First-principles data

rhombohedral ZnSnF6 (R-3, No. 148) / DFT-r2SCAN / volume per atom 13.3 Å³/atom; vs experimental value: volume 13.55 Å³/atom (diffraction)
tetragonal HgHfPd (P4/nmm, No. 129) / DFT-HSE06 (remark: without LO-TO splitting) / top zone-centre optical mode 170 cm⁻¹
La4Se3SCl4 (Pm) / DFT-PBEsol (remark: doubtful) / mean high-frequency relative permittivity 7.099 / polarization-averaged long-wavelength refractive index 2.664
monoclinic MgPb2SnSe4 (P2/m, No. 10) / BLYP / volume per atom 29.1 Å³/atom
tetragonal TiNi2P2 (I4/mmm, No. 139) / DFT-HSE06 / computed band gap 0.00 eV
SrAu2AgGe (Imm2) / rVV10 / volume per atom 23.5 Å³/atom
cubic LiMoOsGa (F-43m, No. 216), on the lattice of LiMoOsAl / r2SCAN+SOC / computed band gap 0.00 eV
wolframite-type InVO4 (P2/c, No. 13), -1.5% biaxial strain in the (001) plane / DFT-r2SCAN / first-shell In bond distance (max.) 2.259 angstrom / εzz (z normal to the (001) plane) 1.279 %